{"formula": "tetragonal AlHg2CuTe4", "sg": "I-4, tetragonal", "xc": "mBEEF", "remark": "doubtful: it includes the strain energy of another functional's geometry", "E_form [eV per atom]": -0.36}
{"formula": "monoclinic BiNiIn2AgSb", "sg": "C2, monoclinic", "case": "pressure: 4 GPa", "xc": "GAM", "DOS within ~0.2 eV of E_F [states/eV per atom]": 0.484}
{"formula": "hexagonal AgBaSi", "sg": "P6_3/mmc, hexagonal", "xc": "BLYP", "remark": "without LO-TO splitting", "maximum zone-center phonon frequency (no LO-TO splitting) [1/cm]": 222}
{"formula": "CoSbS", "sg": "P213", "xc": "PET-MAD-S 1.6 (machine-learned potential)", "V/N [Å³/atom]": 16.6, "lab value": "CoSbS (Pmn21): volume = 17.15 Å³/atom (diffraction)"}
{"formula": "trigonal PdKNaC2", "sg": "P3m1, trigonal", "xc": "LDA", "bulk modulus B [GPa]": 47}
{"formula": "Al6N5P", "sg": "P31m", "xc": "PBEsol", "remark": "without LO-TO splitting", "maximum zone-center phonon frequency (no LO-TO splitting) [1/cm]": 719}
{"formula": "cubic InHf3", "sg": "Pm-3n, cubic", "case": "pressure: 6 GPa", "xc": "r2SCAN", "min. optical phonon freq. at Γ (imag. as negative) [1/cm]": 85.87}
{"formula": "trigonal Al2Mo3Fe", "sg": "P3m1, trigonal", "xc": "MACE-MPA-0 (machine-learned potential)", "remark": "not the ground state", "S-wave velocity of the polycrystalline material [km s⁻¹]": 2.727, "Debye temperature derived from elastic moduli [K]": 375.0}
{"formula": "SrThBr6", "sg": "C2/m", "xc": "PET-MAD-S 1.6+D3(BJ) (machine-learned potential)", "V/N [Å³/atom]": 37.8}
{"formula": "tetragonal Pt2FeCo", "sg": "I-4m2, tetragonal", "xc": "PBEsol", "remark": "not the ground state", "polycrystalline longitudinal elastic wave velocity v_l [km s⁻¹]": 4.811, "S-wave velocity of the polycrystalline material [km s⁻¹]": 2.347, "Debye temperature derived from elastic moduli [K]": 333.1}
{"formula": "tetragonal MgCs2I2Br2", "sg": "I4/mmm, tetragonal", "xc": "r2SCAN", "static k value": 7.8}
{"formula": "rhombohedral YLiS2", "sg": "R-3m, rhombohedral", "xc": "PBEsol", "remark": "without LO-TO splitting", "maximum zone-center phonon frequency (no LO-TO splitting) [1/cm]": 310}
{"formula": "cubic ZnAgPd2", "sg": "Fm-3m, cubic", "case": "pressure: 16 GPa", "xc": "optB88-vdW", "min. optical phonon freq. at Γ (imag. as negative) [1/cm]": 169.4}
{"formula": "Au2ZnSiS4", "sg": "Pmn21", "case": "-1.2% biaxial strain in the (001) plane", "xc": "PBEsol", "remark": "without LO-TO splitting", "maximum zone-center phonon frequency (no LO-TO splitting) [1/cm]": 517}
{"formula": "hexagonal AuPtCa2P2", "sg": "P-6m2, hexagonal", "case": "(001) biaxial strain, ε_∥ = +4.5%, ε_⊥ = 0", "xc": "HISS+SOC", "calculated energy band gap [eV]": 0.00}
{"formula": "tetragonal Au2MgCa", "sg": "P4/mmm, tetragonal", "xc": "PET-MAD-S 1.6 (machine-learned potential)", "remark": "without LO-TO splitting", "maximum zone-center phonon frequency (no LO-TO splitting) [1/cm]": 242}